Calculated properties

crystal	symmetry	system	functional	remark	result	experiment
delafossite YCuO2	R-3m	+2% uniaxial strain along [11-20]	DFT (PBEsol)	-	lowest optical phonon frequency at Γ (imaginary shown as negative) 122.3 cm⁻¹; average ε∞ 5.046; isotropically averaged refractive index n(λ → ∞) 2.246	-
IrRh2Pt	I-4m2	-	SevenNet-l3i5 (machine-learned potential)	-	lowest optical phonon frequency at Γ (imaginary shown as negative) 106.5 cm⁻¹	-
orthorhombic MgCdInBi	Pmmm, No. 47	under uniaxial strain of -0.8% in the [001] direction	vdW-DF-C09	-	lowest optical phonon frequency at Γ (imaginary shown as negative) 17.12 cm⁻¹	-
monoclinic Pb2MgSnSe4	P2/m, No. 10	under uniaxial strain of +0.75% in the [010] direction	r2SCAN meta-GGA	-	lowest optical phonon frequency at Γ (imaginary shown as negative) 31.62 cm⁻¹	-
tetragonal V8Au	I4/mmm, No. 139	-	r2SCAN meta-GGA	-	lowest optical phonon frequency at Γ (imaginary shown as negative) 117.1 cm⁻¹	-
monoclinic TeO2 (tellurium dioxide)	C2, No. 5	biaxial ε∥ = +1.5%, (100) plane	DFT (PBEsol)	doubtful: it relaxed to a cell whose proportions differ from the given one's by over 8%	lowest optical phonon frequency at Γ (imaginary shown as negative) 96.80 cm⁻¹; average ε∞ 5.315; isotropically averaged refractive index n(λ → ∞) 2.305	unstrained TeO2 (P41212): refractive index = 2.26 (at 633 nm); unstrained TeO2 (alpha, tetragonal paratellurite, P41212): electronic permittivity = 5.38 (single crystal, along c, 300 K, FT-IR reflectance)
hexagonal LaIrZn	P-6m2, No. 187	-	optB88-vdW	-	lowest optical phonon frequency at Γ (imaginary shown as negative) 71.86 cm⁻¹	-
HfZr3C4	I4/mmm	-	DFT (PBEsol)	-	lowest optical phonon frequency at Γ (imaginary shown as negative) 181.0 cm⁻¹	-